formula	symmetry	system	functional	result	measured
Ca2InSbO6	P4/mmm	-	MACE-MPA-0+D3(BJ) (machine-learned potential)	lowest optical-branch frequency at the BZ center (negative for an imaginary mode) -132.1 cm^-1	-
GeSSe	-	two-dimensional crystal, uniaxial strain ε$_{yy}$ = +2.4%, y in-plane and ⊥ shortest lattice vector	DFT-PBE	mean nearest-neighbour (NN) spacing 2.482 Å; vertical height h between the lowest and highest atoms 2.912 Å; minimum first-shell distance around Se 2.564 Å; longest Se–neighbour distance in the first coordination sphere 2.576 Å; in-plane lateral strain -1.326 %	-
cubic perovskite PbSnO3	Pm-3m	-	GLLB-SC	calculated direct gap E$_g$,dir 4.646 eV	PbSnO3 (Fd-3m): band gap = 2.8 eV (powder, UV-vis diffuse reflectance)
SrCd2S3	Cmmm	-	DFT (LDA)	density of electronic states g(E) within roughly 0.2 eV on either side of the Fermi level 0.172 states/eV per atom	-